Calculated properties

With HSE12s+SOC, we obtain for Al substituting for Ga (site 4 of 4) in HgGa4Sb4Se in R3m (1 in 16) a calculated max. energy gap near E$_F$ of 0.423 eV and a calculated energy of the lowest unoccupied state relative to the highest occupied state of 0.423 eV. With r²SCAN, we obtain for MgIn$_3$Ga$_2$O$_8$ in Imm2, orthorhombic a volume per atom of 12.3 Å3/atom. With r²SCAN, we obtain for a neutral vacancy on the rhodium sublattice (VRh) in Mg$_5$RhAg in P4/mmm, tetragonal (pure-element reservoirs, 28-atom supercell) a formation energy of 2.05 eV. With r2SCAN+rVV10, we obtain for W$_3$Co$_2$Rh in P$\bar{1}$, triclinic an electronic density of states near the Fermi level (within about 0.4 eV) of 0.802 states/eV per atom. Calculations on Sn substituting for Mg (12-fold site) in MgB7 in C2/m (1 in 8) with r2SCAN+rVV10 yield a substitutional energy of 5.96 eV. Calculations on a neutral indium antisite on the rhodium site (InRh) in Y$_3$Rh$_3$In$_2$ in P6$_3$/mcm, hexagonal (calculated in a cell of 32 atoms) with r2SCAN+SOC yield an electronic density of states near the Fermi level (within about 0.4 eV) of 0.608 states/eV per atom. With r2SCANh, we obtain for Sr$_2$AlGeAs in P$\bar{1}$, triclinic a calculated max. energy gap near E$_F$ of 0.724 eV and a calculated energy of the lowest unoccupied state relative to the highest occupied state of 0.724 eV. Calculations on substitutional lead on the silicon site (PbSi) (site 1 of 2) in 4H-silicon carbide (1-in-36 replacement) with r²SCAN (remark: doubtful) yield a substitutional energy of 5.04 eV. With r2SCAN+D3(BJ), we obtain for the Sr$_2$HgAsSb (100) surface in Cmc2$_1$, orthorhombic (slab thickness = 9.2 Å) a valence band maximum below the vacuum level of 4.21 eV. Calculations on the LaIrZn (001) surface in Pnma, orthorhombic (slab thickness = 12.3 Å) with GGA-PBEsol yield an electronic density of states near the Fermi level (within about 0.2 eV) of 0.499 states/eV per atom. Calculations on PdFe$_3$CuNi$_2$ in P1, triclinic with BEEF-vdW yield an electronic density of states near the Fermi level (within about 0.4 eV) of 0.848 states/eV per atom, a spin polarisation near the Fermi level of -63.37 % and a largest atomic spin magnetic moment of 2.759 Bohr magnetons. With MS-B86bl, we obtain for Al substituting for Fe in FePd2Au in P4/mmm (1 in 8) an electronic density of states near the Fermi level (within about 0.4 eV) of 0.589 states/eV per atom, a spin polarisation near the Fermi level of -50.82 %, a net spin magnetisation per cell of 26.33 Bohr magnetons and a largest atomic spin magnetic moment of 3.267 Bohr magnetons. With HISS, we obtain for the Ti$_2$TaBi (110) surface in P4/mmm, tetragonal (slab thickness = 9.8 Å) (remark: doubtful: it includes the strain energy of another functional's geometry) a surface energy γ of 1.38 J m⁻². When undoped MgSe (zinc blende, F-43m) is measured, the band gap is 4.05 eV (300 K). Calculations on Hf substituting for Mg in rock-salt MgSe in Fm-3m (1 in 16) with HSE (remark: doubtful: the moment doesn't fit the electron count, so bands are partly filled on this k-mesh) yield a calculated max. energy gap near E$_F$ of 2.626 eV, a calculated energy of the lowest unoccupied state relative to the highest occupied state of 0.000 eV, a net spin magnetisation per cell of 1.25 Bohr magnetons and a largest atomic spin magnetic moment of 0.686 Bohr magnetons. Calculations on Ca2MgO3 in P-3m1 with GGA-PBEsol yield a bulk modulus B$_0$ of 125 GPa. Calculations on ordered Mg$_{0.2}$Cd$_{0.8}$Se in I$\bar{4}$, tetragonal with HISS yield a calculated VBM–CBM gap of 2.27 eV. In experiments on Ba2CoGe2O7 (P-421m), the ordered moment is 2.81 μB (melilite type, orthorhombic Cmm2 description, single crystal, for Co, 0 K, unpolarized single-crystal neutron diffraction). With HSE, we obtain for Ba2CoGe2O7 in P-421m a calculated max. energy gap near E$_F$ of 3.515 eV, a calculated energy of the lowest unoccupied state relative to the highest occupied state of 3.515 eV and a largest atomic spin magnetic moment of 2.614 Bohr magnetons. Calculations on a neutral cobalt antisite on the aluminum site (CoAl) (site 1 of 2) in IrCo$_5$Al$_2$ in Amm2, orthorhombic (calculated in a cell of 32 atoms) with r²SCAN yield a mean outward NN displacement Δr around the defect of -0.043 Å and a max. displacement of host atoms of 0.080 Å. Calculations on substitutional phosphorus on the nitrogen site (PN) (6-fold site) in Mg$_3$MnN$_3$ in Cmcm, orthorhombic (1-in-12 replacement) with HSE yield a cell length a of 8.212 Å, a unit-cell edge length b of 10.13 Å, a c lattice constant of 4.300 Å, a ⟨d$_{NN}$⟩ at the dopant site of 2.139 Å and a relative change in mean atomic volume of 10.71 %. Calculations on Cr substituting for Cu in Cu2CdSnTe4 in I-42m (1 in 8) with TASK yield a net spin magnetisation per cell of 5 Bohr magnetons and a largest atomic spin magnetic moment of 3.795 Bohr magnetons. Calculations on Fr4HgAsP in P21/m with HSE yield a volume per atom of 49.3 Å3/atom. With r²SCAN, we obtain for substitutional antimony on the tellurium site (SbTe) (5-fold site) in a sheet of ordered Sn$_{0.5}$Ge$_{0.5}$Te (1-in-18 replacement) (remark: doubtful) a work function of 4.36 eV. With HSE, we obtain for LaPtCu$_4$ in P$\bar{6}$m2, hexagonal an electronic density of states near the Fermi level (within about 0.4 eV) of 0.377 states/eV per atom. Calculations on a neutral Ti vacancy in TiTaMo4 in Cmmm (36-atom cell) with HSE yield an electronic density of states near the Fermi level (within about 0.4 eV) of 0.587 states/eV per atom.